Calculated properties

DFT-PBE gives tetragonal HfO2 (+2% equibiaxial strain in (001), other strain components zero) a strain energy per atom of 15.34 meV/atom and an avg. in-plane stress (+ = tension) of 10.91 GPa.
PW91 gives the lanthanum yttrium lutetium oxide La2YLuO6 (P3m1) (+1% uniaxial strain parallel to [0001]) a calculated min. direct gap of 4.245 eV.
DFT-PBE gives the strontium iron hafnium oxide SrFe2HfO6 (R3) an atomic volume of 12.1 A^3/atom.
DFT-PBE gives InGaCuO4 (R3m) a magnetic moment per atom of 0.14 μB/atom.
DFT-PBEsol gives Na4Mn4PAs3 (P4mm) (+1.6% biaxial strain in the (100) plane) an atomic volume of 19.0 A^3/atom.
DFT-PBE predicts that CrFeAs (P-62m) (remark: not the ground state) has a density of 7.806 g cm⁻³, a ⟨dNN⟩ of 2.391 Å, a unit-cell parameter a of 6.054 Å, a lattice parameter c of 3.675 Å and a ⟨d⟩ from the Cr site to its 11 NNs of 2.708 Å. In the lab, CrFeAs (P-62m) shows a = 6.096, c = 3.651 Å.
PBE+D3 gives MgZn4CdSe6 (C2) a hole effective mass (harmonic mean over directions) of 0.262 mₑ.
DFT-PBE gives the ruthenium cobalt silicide RuCo4Si10 (C2/m) a unit-cell parameter a of 12.24 Å, a lattice parameter b of 3.809 Å, a lattice parameter c of 9.216 Å, a density of 5.182 g cm⁻³, a ⟨dNN⟩ of 2.306 Å and a conventional-cell β of 112.9 °.
optB88-vdW predicts that WMo3S8 (P-6m2) has a hole effective mass (harmonic mean over directions) of 0.724 mₑ.
DFT (LDA) gives ordered In0.6Ga0.4Sb (R3m) (biaxial ε∥ = +1.5%, (0001) plane) a strain energy per atom of 4.389 meV/atom and an avg. in-plane stress (+ = tension) of 1.426 GPa.
GFN1-xTB (tight binding) predicts that GeSi4 (Imma) has an atomic volume of 22.4 A^3/atom.
DFT-PBEsol predicts that the indium gallium aluminum nitride In2GaAl3N6 (Cm) has a min. N–1NN distance of 1.872 Å and a longest N–neighbour distance in the first coordination sphere of 2.165 Å.